crystal	symmetry	system	functional	atomic volume [Å³/atom]	experiment
YIn2N3	P-3m1	-	PET-MAD-S 1.6+D3(BJ) (machine-learned potential)	13.0	-
monoclinic Ga2In2AsSb3	Pm	(100) plane strained biaxially by -3%	DFT (r2SCAN)	29.0	-
pyrite-type magnesium ditelluride	Pa-3	(111) plane strained biaxially by +1.5%	DFT (PBE)	30.5	unstrained MgTe2 (Pa-3): volume 28.89 Å³/atom (diffraction)
InGaN2	Pmn21	-1% biaxial strain in the (001) plane	DFT (PBE)	13.6	-
rhombohedral Mg2SnZn2O5	R3m	-	MACE-MPA-0 (machine-learned potential)	13.5	-
trigonal SnCSi	P3m1	-	DFT (PBEsol)	18.0	-
cubic nickel	Im-3m	-	MACE-MPA-0 (machine-learned potential)	10.9	Ni (Fm-3m): volume 10.94 Å³/atom (293 K, diffraction)
tetragonal Sc2YAlN4	P4/mmm	-	PET-OMat-S+D3(BJ) (machine-learned potential)	11.5	-
tetragonal Gd5GaAl2	I4/mcm	-	PBE+U	27.4	-
BaSrTi2O6	P4/mmm	+2.4% uniaxial strain along [100]	PET-OMAD-S (machine-learned potential)	12.3	-
cubic LiCdAuSn	F-43m	-	DFT (r2SCAN)	19.2	-
BaSrO2	R-3m	-	DFT (r2SCAN)	19.2	-
rhombohedral scandium aluminate	R3c	-	DFT (PBE)	10.0	ScAlO3 (Pnma): volume 9.30 Å³/atom (diffraction)
tetragonal NbAg	P4/mmm	(001) plane strained biaxially by +1.5%	DFT (PBEsol)	17.0	-
trigonal HfZr2O6	P-3m1	-	DFT (PBEsol)	10.7	-
tetragonal Cs2CuInBr6	P4/mmm	-	optB88-vdW	32.1	-
Y2InGaO6	R3	at 8 GPa	PET-OMAD-S (machine-learned potential)	12.1	-
PdNi3Ge2Si2	Pm	at 3 GPa	DFT-LDA	12.7	-
monoclinic Ti3SiO8	C2/m	(001) plane strained biaxially by +1.6%	rigid-ion Morse (force field)	10.1	-
H2Mg2SiO5	Imm2	+1% biaxial strain in the (001) plane	DFT (PBEsol)	11.7	-
monoclinic Ta3Ag	P2/m	-	DFT (r2SCAN)	17.8	-
cubic mercury(I) chloride	Pm-3m	-	r²SCAN+D3(BJ)	23.0	HgCl (I4/mmm): volume 27.35 Å³/atom (diffraction)
tetragonal Cs2PbHgBr6	P4/mmm	at 3 GPa	SevenNet-0 (machine-learned potential)	35.9	-
GaBAsSb	R3m	-	PBE+D3	20.9	-